Computed values

rhombohedral Sc$_{6}$UO$_{12}$ (space group #148) / PBEsol / bulk modulus K: 166 GPa
trigonal HfWS$_{2}$Se$_{2}$ (space group #164) / rVV10 / bulk modulus K: 42 GPa
tetragonal Nb$_{4}$Re (space group #87) / PET-OMat-S (machine-learned potential) / bulk modulus K: 202 GPa
Ti3MoCN (space group Amm2) / MACE-MPA-0 (machine-learned potential) / bulk modulus K: 224 GPa
MnBr2 (space group C2/m) / r²SCAN+rVV10 / bulk modulus K: 22 GPa [measured: MnBr2 (P-3m1): bulk modulus 18.7 GPa]
triclinic Y$_{3}$CuSe$_{6}$ (space group #2) / r2SCAN / bulk modulus K: 55 GPa
monoclinic CuNCO (space group #8) / rVV10 / bulk modulus K: 21 GPa
rhombohedral CrNiCo$_{4}$Al$_{2}$ (space group #166) / SevenNet-0 (machine-learned potential) / bulk modulus K: 178 GPa
HfTi4N5 (space group I4/mmm) / SevenNet-0 (machine-learned potential) / bulk modulus K: 297 GPa
rhombohedral GaAl$_{3}$P$_{3}$As (space group #160), on the lattice of GaAl3P3Sb / MACE-MPA-0 (machine-learned potential) / bulk modulus K: 71 GPa
orthorhombic MnFe$_{4}$Ni$_{3}$ (space group #25) / MACE-MPA-0 (machine-learned potential) / bulk modulus K: 146 GPa
Ti6CoAu (space group I4/mmm) / r2SCAN / bulk modulus K: 138 GPa
cubic PbNbS$_{3}$ (space group #221) / PET-MAD-S 1.6 (machine-learned potential) / bulk modulus K: 96 GPa
trigonal SrPb$_{2}$Te$_{3}$ (space group #164), on the lattice of SrSn2Te3 / PBEsol / bulk modulus K: 50 GPa
LiNaBi2S4 (space group P2/m), on the lattice of LiNaBi2Se4 / PET-MAD-S 1.6 (machine-learned potential) / bulk modulus K: 26 GPa
orthorhombic PbCdSn$_{2}$S$_{4}$ (space group #74) / PET-OMat-S (machine-learned potential) / bulk modulus K: 55 GPa
rhombohedral In$_{4}$Al$_{3}$P$_{6}$Sb (space group #160), on the lattice of In4Ga3P6Sb / PBEsol / bulk modulus K: 70 GPa
cubic ZnO$_{2}$ (space group #205) / PBEsol / bulk modulus K: 159 GPa [measured: ZnO2 (Pa-3): bulk modulus 174 GPa (nanostructure, compression to 36 GPa at room temperature)]
tetragonal Ti$_{2}$TaNbCo$_{2}$Al$_{10}$ (space group #139) / PBEsol / bulk modulus K: 136 GPa
orthorhombic HfV$_{4}$Mo (space group #65) / PBEsol / bulk modulus K: 181 GPa
tetragonal TiMn (space group #129) / BEEF-vdW (remark: doubtful: it relaxed to a cell whose proportions differ from the given one's by over 8%) / bulk modulus K: 163 GPa
orthorhombic CaTiO$_{3}$ (space group #62) / HSE06 / bulk modulus K: 194 GPa [measured: bulk modulus 177 GPa (perovskite, adiabatic)]
rhombohedral COTe (space group #160) / PBEsol+D3(BJ) / bulk modulus K: 9 GPa
orthorhombic Nb$_{3}$C (space group #63) / PET-OMat-S (machine-learned potential) / bulk modulus K: 218 GPa
trigonal NaLi$_{2}$LaP$_{2}$ (space group #164) / PET-OMAD-S (machine-learned potential) / bulk modulus K: 49 GPa
cubic Y$_{2}$BiS (space group #227) / PET-OMat-S (machine-learned potential) / bulk modulus K: 64 GPa
monoclinic Hf$_{4}$Mo (space group #12) / PET-OMAD-S (machine-learned potential) / bulk modulus K: 99 GPa
orthorhombic Co$_{3}$Pd (space group #59) / r2SCAN / bulk modulus K: 206 GPa
orthorhombic LaZr$_{2}$Pb (space group #63), on the lattice of LaZr2Sn / r2SCAN / bulk modulus K: 71 GPa
tetragonal MgTiZn (space group #129) / PET-OMat-S (machine-learned potential) / bulk modulus K: 63 GPa
rhombohedral BaSrF$_{2}$ (space group #166) / PET-MAD-S 1.6 (machine-learned potential) / bulk modulus K: 35 GPa
monoclinic Ni$_{2}$AuAgPb$_{4}$ (space group #10), on the lattice of Ni2AuAgSn4 / PBEsol / bulk modulus K: 135 GPa